{"formula": "Hf2Y", "sg": "R-3m, no. 166", "xc": "PET-MAD-S 1.6 (machine-learned potential)", "shear modulus (Hill average) [GPa]": 43.19, "Young's modulus (Hill average) [GPa]": 104.8, "elastic constant C11 [GPa]": 125.4, "elastic constant C12 [GPa]": 37.78, "elastic constant C13 [GPa]": 21.42, "elastic constant C33 [GPa]": 135.3}
{"formula": "ordered In0.5Ga0.5Sb", "sg": "P3m1, no. 156", "xc": "DFT (PBE)", "remark": "doubtful", "shear modulus (Hill average) [GPa]": 22.59, "Young's modulus (Hill average) [GPa]": 56.95, "elastic constant C11 [GPa]": 71.55, "elastic constant C12 [GPa]": 26.06, "elastic constant C13 [GPa]": 18.68, "elastic constant C33 [GPa]": 86.94}
{"formula": "InSc5N6", "sg": "R32, no. 155", "xc": "PET-OMat-S (machine-learned potential)", "shear modulus (Hill average) [GPa]": 70.80, "Young's modulus (Hill average) [GPa]": 184.3, "Poisson's ratio (Hill average)": 0.301, "longitudinal speed of sound in a polycrystal [km/s]": 7.672, "transverse speed of sound in a polycrystal [km/s]": 4.090, "elastic Debye temperature [K]": 566.5}
{"formula": "PdFePtNi9", "sg": "P4mm, no. 99", "xc": "MACE-MPA-0 (machine-learned potential)", "shear modulus (Hill average) [GPa]": 91.73, "Young's modulus (Hill average) [GPa]": 239.5, "elastic constant C11 [GPa]": 282.4, "elastic constant C12 [GPa]": 165.5, "elastic constant C13 [GPa]": 167.6, "elastic constant C33 [GPa]": 279.4}
{"formula": "CsLiNb2O6", "sg": "R3, no. 146", "xc": "MACE-MPA-0+D3(BJ) (machine-learned potential)", "shear modulus (Hill average) [GPa]": 21.01, "Young's modulus (Hill average) [GPa]": 55.16, "elastic constant C11 [GPa]": 141.9, "elastic constant C12 [GPa]": 63.74, "elastic constant C13 [GPa]": 16.31, "elastic constant C33 [GPa]": 48.63}
{"formula": "Al4SbAs3", "sg": "P-43m", "xc": "PET-MAD-S 1.6+D3(BJ) (machine-learned potential)", "shear modulus (Hill average) [GPa]": 36.87, "Young's modulus (Hill average) [GPa]": 92.67, "elastic constant C11 [GPa]": 96.31, "elastic constant C12 [GPa]": 47.10, "elastic constant C44 [GPa]": 48.35, "Poisson's ratio (Hill average)": 0.257}
{"formula": "HgBeS2", "sg": "P3m1, no. 156", "xc": "PET-OMat-S (machine-learned potential)", "shear modulus (Hill average) [GPa]": 28.93, "Young's modulus (Hill average) [GPa]": 75.23, "elastic constant C11 [GPa]": 84.78, "elastic constant C12 [GPa]": 40.74, "elastic constant C13 [GPa]": 43.35, "elastic constant C33 [GPa]": 165.2}
{"formula": "AgGaSSe", "sg": "Pc", "case": "P1 order with 50% unlike pairs", "xc": "PET-OMAD-S (machine-learned potential)", "shear modulus (Hill average) [GPa]": 17.81, "Young's modulus (Hill average) [GPa]": 48.63, "highest zone-centre vibration of the computed cell [cm⁻¹]": 330.1, "energy relative to the I212121 order [meV/atom]": 3.819, "Poisson's ratio (Hill average)": 0.365, "longitudinal speed of sound in a polycrystal [km/s]": 3.976}
{"formula": "HfNiGe", "sg": "P4/nmm, no. 129", "xc": "MACE-MPA-0 (machine-learned potential)", "shear modulus (Hill average) [GPa]": 68.80, "Young's modulus (Hill average) [GPa]": 178.8, "elastic constant C11 [GPa]": 220.5, "elastic constant C12 [GPa]": 88.54, "elastic constant C13 [GPa]": 125.2, "elastic constant C33 [GPa]": 223.8}
{"formula": "B2 nickel monoaluminide", "sg": "Pm-3m, no. 221", "xc": "MEAM (force field)", "shear modulus (Hill average) [GPa]": 72.36, "Young's modulus (Hill average) [GPa]": 188.5, "elastic constant C11 [GPa]": 202.0, "elastic constant C12 [GPa]": 137.2, "elastic constant C44 [GPa]": 122.8, "expt.": "shear modulus 76 GPa, Young's modulus 206 GPa (B2), C11 212 GPa, C12 137 GPa, C44 116.8 GPa (single crystal)"}
{"formula": "Li2PtPdZn4", "sg": "R-3m, no. 166", "xc": "MACE-MPA-0 (machine-learned potential)", "shear modulus (Hill average) [GPa]": 23.12, "Young's modulus (Hill average) [GPa]": 63.91, "elastic constant C11 [GPa]": 154.6, "elastic constant C12 [GPa]": 68.56, "elastic constant C13 [GPa]": 47.83, "elastic constant C33 [GPa]": 175.1}
{"formula": "ScGaAl2N4", "sg": "P3m1", "xc": "PET-OMat-S (machine-learned potential)", "shear modulus (Hill average) [GPa]": 85.30, "Young's modulus (Hill average) [GPa]": 218.7, "elastic constant C11 [GPa]": 303.1, "elastic constant C12 [GPa]": 113.8, "elastic constant C13 [GPa]": 90.14, "elastic constant C33 [GPa]": 312.0}
{"formula": "ordered Zr0.5Ti0.5Si", "sg": "P21/m, no. 11", "xc": "PET-OMat-S (machine-learned potential)", "shear modulus (Hill average) [GPa]": 88.10, "Young's modulus (Hill average) [GPa]": 218.7}
{"formula": "LiCdSn", "sg": "P63/mmc, no. 194", "xc": "PET-OMAD-S (machine-learned potential)", "shear modulus (Hill average) [GPa]": 14.27, "Young's modulus (Hill average) [GPa]": 39.22, "elastic constant C11 [GPa]": 83.51, "elastic constant C12 [GPa]": 56.84, "elastic constant C13 [GPa]": 27.00, "elastic constant C33 [GPa]": 83.85}
{"formula": "TiO2 (titanium dioxide)", "sg": "P3121, no. 152", "xc": "rigid-ion Morse (force field)", "shear modulus (Hill average) [GPa]": 17.76, "Young's modulus (Hill average) [GPa]": 49.97, "elastic constant C11 [GPa]": 119.1, "elastic constant C12 [GPa]": 63.96, "elastic constant C13 [GPa]": 80.16, "elastic constant C33 [GPa]": 120.1, "expt.": "TiO2 (rutile, P42/mnm): shear modulus 108.1 GPa (isotropic polycrystalline average); TiO2 (tetragonal): Young's modulus 283 GPa"}
{"formula": "Pt2GeSi", "sg": "Pmn21", "xc": "MACE-MPA-0 (machine-learned potential)", "shear modulus (Hill average) [GPa]": 53.76, "Young's modulus (Hill average) [GPa]": 145.9}
{"formula": "ScTaReZn", "sg": "F-43m", "xc": "MACE-MPA-0 (machine-learned potential)", "shear modulus (Hill average) [GPa]": 65.71, "Young's modulus (Hill average) [GPa]": 174.7, "elastic constant C11 [GPa]": 233.6, "elastic constant C12 [GPa]": 139.8, "elastic constant C44 [GPa]": 82.35, "Poisson's ratio (Hill average)": 0.330}
{"formula": "In2AlGaS6", "sg": "R3", "xc": "MACE-MPA-0 (machine-learned potential)", "shear modulus (Hill average) [GPa]": 24.78, "Young's modulus (Hill average) [GPa]": 67.35, "elastic constant C11 [GPa]": 124.7, "elastic constant C12 [GPa]": 73.21, "elastic constant C13 [GPa]": 49.12, "elastic constant C33 [GPa]": 126.2}
{"formula": "Sn2GeC", "sg": "I212121, no. 24", "xc": "PET-OMat-S (machine-learned potential)", "shear modulus (Hill average) [GPa]": 38.91, "Young's modulus (Hill average) [GPa]": 98.57}
{"formula": "WCrO6", "sg": "P4/mbm", "xc": "PET-OMAD-S (machine-learned potential)", "shear modulus (Hill average) [GPa]": 97.53, "Young's modulus (Hill average) [GPa]": 245.2, "elastic constant C11 [GPa]": 274.4, "elastic constant C12 [GPa]": 130.0, "elastic constant C13 [GPa]": 40.58, "elastic constant C33 [GPa]": 574.7}
{"formula": "CdZnTe2", "sg": "P3m1", "xc": "MACE-MPA-0 (machine-learned potential)", "shear modulus (Hill average) [GPa]": 15.19, "Young's modulus (Hill average) [GPa]": 40.34, "elastic constant C11 [GPa]": 60.53, "elastic constant C12 [GPa]": 32.23, "elastic constant C13 [GPa]": 22.88, "elastic constant C33 [GPa]": 74.81}
{"formula": "ordered CdS0.5Se0.5", "sg": "P4/mmm, no. 123", "xc": "DFT (PBEsol)", "shear modulus (Hill average) [GPa]": 34.31, "Young's modulus (Hill average) [GPa]": 89.65, "elastic constant C11 [GPa]": 119.7, "elastic constant C12 [GPa]": 62.50, "elastic constant C13 [GPa]": 49.21, "elastic constant C33 [GPa]": 133.6}
{"formula": "Ga3NAs2", "sg": "P3m1, no. 156", "xc": "DFT (PBEsol)", "shear modulus (Hill average) [GPa]": 38.98, "Young's modulus (Hill average) [GPa]": 101.1, "elastic constant C11 [GPa]": 128.9, "elastic constant C12 [GPa]": 62.34, "elastic constant C13 [GPa]": 46.83, "elastic constant C33 [GPa]": 180.8}
{"formula": "CaWO4 (calcium tungstate)", "sg": "I41/amd, no. 141", "xc": "DFT (PBE)", "shear modulus (Hill average) [GPa]": 24.69, "Young's modulus (Hill average) [GPa]": 66.31, "elastic constant C11 [GPa]": 132.2, "elastic constant C12 [GPa]": 30.16, "elastic constant C13 [GPa]": 44.41, "expt.": "CaWO4 (I41/a): Young's modulus 96 GPa; CaWO4 (tetragonal, I41/a): shear modulus 37.23 GPa (293 K, Hill average of single-crystal elastic constants)"}
{"formula": "TaTi3Si4", "sg": "Pmmm", "xc": "PET-MAD-S 1.6 (machine-learned potential)", "shear modulus (Hill average) [GPa]": 61.81, "Young's modulus (Hill average) [GPa]": 161.6, "Poisson's ratio (Hill average)": 0.307, "longitudinal speed of sound in a polycrystal [km/s]": 6.010, "transverse speed of sound in a polycrystal [km/s]": 3.172, "elastic Debye temperature [K]": 430.4}
{"formula": "MgZnSSe", "sg": "R3m, no. 160", "xc": "RPBE", "shear modulus (Hill average) [GPa]": 20.19, "Young's modulus (Hill average) [GPa]": 53.91, "elastic constant C11 [GPa]": 90.12, "elastic constant C12 [GPa]": 41.20, "elastic constant C13 [GPa]": 34.03}
{"formula": "ordered Sc0.6In0.4N", "sg": "I4/mmm, no. 139", "xc": "PET-MAD-S 1.6 (machine-learned potential)", "shear modulus (Hill average) [GPa]": 130.2, "Young's modulus (Hill average) [GPa]": 319.0, "elastic constant C11 [GPa]": 386.8, "elastic constant C12 [GPa]": 72.06, "elastic constant C13 [GPa]": 125.3, "elastic constant C33 [GPa]": 321.8}
{"formula": "In3PAsSb", "sg": "P3m1, no. 156", "xc": "DFT (PBEsol)", "remark": "doubtful: the k-mesh, or the interpolation on it, may be too coarse", "shear modulus (Hill average) [GPa]": 21.45, "Young's modulus (Hill average) [GPa]": 56.64, "elastic constant C11 [GPa]": 82.36, "elastic constant C12 [GPa]": 42.99, "Poisson's ratio (Hill average)": 0.321, "Vickers hardness (empirical estimate) [GPa]": 3.238}
{"formula": "Li2MgSb", "sg": "P4/mmm, no. 123", "case": "on the lattice of Li2MgBi", "xc": "PET-OMAD-S (machine-learned potential)", "shear modulus (Hill average) [GPa]": 27.20, "Young's modulus (Hill average) [GPa]": 62.21, "elastic constant C11 [GPa]": 81.94, "elastic constant C12 [GPa]": 7.03, "elastic constant C13 [GPa]": 5.45, "elastic constant C33 [GPa]": 64.00}
{"formula": "TaNb5As2P4", "sg": "Imm2", "xc": "SevenNet-l3i5 (machine-learned potential)", "shear modulus (Hill average) [GPa]": 91.79, "Young's modulus (Hill average) [GPa]": 235.6, "Poisson's ratio (Hill average)": 0.283, "longitudinal speed of sound in a polycrystal [km/s]": 6.326, "transverse speed of sound in a polycrystal [km/s]": 3.479, "elastic Debye temperature [K]": 451.0}
{"formula": "SnGe2SiO8", "sg": "Pm, no. 6", "xc": "MACE-MPA-0 (machine-learned potential)", "shear modulus (Hill average) [GPa]": 127.4, "Young's modulus (Hill average) [GPa]": 318.4, "Poisson's ratio (Hill average)": 0.250, "longitudinal speed of sound in a polycrystal [km/s]": 8.097, "transverse speed of sound in a polycrystal [km/s]": 4.675, "elastic Debye temperature [K]": 717.8}
{"formula": "Na6AsBi", "sg": "P-6m2, no. 187", "xc": "DFT (PBEsol)", "remark": "doubtful", "shear modulus (Hill average) [GPa]": 10.34, "Young's modulus (Hill average) [GPa]": 26.60, "elastic constant C11 [GPa]": 37.53, "elastic constant C12 [GPa]": 20.65, "elastic constant C13 [GPa]": 5.07, "elastic constant C33 [GPa]": 50.42}